Simulation summary

tetragonal chromium monoboride, uniaxial [100] strain of -0.5%
functional: PBEsol
lattice parameter c: 15.55 Å
crystallographic density D_x: 6.433 g/cm^3
average nearest-neighbour interatomic distance: 1.951 Å
smallest first-neighbour distance of boron: 1.765 Å
first-shell B bond distance (max.): 1.770 Å
experiment: unstrained CrB (MoB type (low-temperature modification), I41/amd): a = 2.94, c = 15.72 Å; unstrained CrB (tetragonal, I41/amd): density 6.14 g/cm³

WSe3 (P4/nmm)
functional: PBEsol
remark: doubtful
lattice parameter c: 6.074 Å

Cd2SbCl (R3m)
functional: PBE+D3(BJ)
remark: doubtful
lattice parameter c: 20.40 Å

La7Ni3 (P63mc), biaxial ε_∥ = +2%, (10-10) plane
functional: PBE
lattice parameter c: 6.622 Å
crystallographic density D_x: 6.505 g/cm^3
average nearest-neighbour interatomic distance: 2.864 Å
smallest first-neighbour distance of lanthanum: 2.808 Å
first-shell La bond distance (max.): 3.175 Å
strain along the (10-10) plane normal: -2.016 %
experiment: unstrained La7Ni3 (P63mc): a = 10.143, c = 6.468 Å (polycrystal, 295 K, powder X-ray diffraction)